DFT results

1. PbCu2SiSe2Te2 (C2): PBEsol volume 24 Å^3/atom
2. 3R-NbS<sub>2</sub> (R3m): HSE06+D3(BJ) volume 18 Å^3/atom
3. B<sub>3</sub>As<sub>2</sub>Sb (Imm2), (010) in-plane biaxial strain of +2.4%: PBEsol volume 16 Å^3/atom
4. In3Al2P5 (I-4m2), +2% biaxial strain in the (001) plane: PET-OMat-S (machine-learned potential) volume 24 Å^3/atom
5. CoGa2 (P4/mmm): r²SCAN+rVV10 volume 14 Å^3/atom
6. Hg<sub>2</sub>SnSiAs<sub>4</sub> (I-4), (001) in-plane biaxial strain of -1%: SG4 volume 26 Å^3/atom
7. Zn<sub>8</sub>S<sub>7</sub>Se (P3m1): r²SCAN+rVV10 volume 20 Å^3/atom
8. Cs<sub>2</sub>GeF<sub>2</sub>Cl<sub>4</sub> (I4/mmm), (001) in-plane biaxial strain of +2%: r²SCAN volume 29 Å^3/atom
9. Hg<sub>3</sub>Te<sub>2</sub>I<sub>2</sub> (I2<sub>1</sub>3): vdW-DF-cx volume 33 Å^3/atom; vs lab value: Hg3Te2I2 (C2/c): volume = 34.77 Å³/atom (diffraction)
10. B<sub>2</sub>NAs (Pmn2<sub>1</sub>): OFR2 volume 10 Å^3/atom
11. CaYCu4 (F-43m): HSE06 volume 18 Å^3/atom
12. BiInO<sub>3</sub> (Cm): LDA volume 16 Å^3/atom; vs lab value: BiInO3 (Pna21): volume = 13.99 Å³/atom (diffraction)
13. Ga2BiSbS4 (P2): HSE06 volume 22 Å^3/atom
14. InTe-I: LDA volume 30 Å^3/atom; vs lab value: InTe (Fm-3m): volume = 29.22 Å³/atom (diffraction)
15. GeSi<sub>7</sub> (Pmm2), +1% [001] uniaxial strain: r²SCAN volume 20 Å^3/atom
16. Hf3Si2 (P4/mbm), -2% biaxial strain in the (110) plane: HSE06 volume 18 Å^3/atom
17. InAuI<sub>2</sub> (C2/m): r²SCAN volume 40 Å^3/atom
18. ZnHgTe<sub>2</sub> (P3m1): r²SCAN volume 32 Å^3/atom
19. FeNbO<sub>4</sub> (Pnc2): SevenNet-0 (machine-learned potential) (remark: not the ground state) volume 11 Å^3/atom; vs lab value: FeNbO4 (P2/c): volume = 10.82 Å³/atom (diffraction)
20. InAl<sub>3</sub>P<sub>3</sub>As (Amm2): r²SCAN volume 22 Å^3/atom
21. CsRb<sub>2</sub>Ir<sub>3</sub>O<sub>6</sub> (Cm): MACE-MPA-0 (machine-learned potential) volume 15 Å^3/atom
22. Zn<sub>6</sub>SeTe<sub>5</sub> (P3m1): HSE06 volume 28 Å^3/atom
23. La<sub>4</sub>Sb<sub>2</sub>S<sub>3</sub> (P-3m1): optB88-vdW volume 32 Å^3/atom
24. InGa4AlN6 (P3m1): PBEsol volume 12 Å^3/atom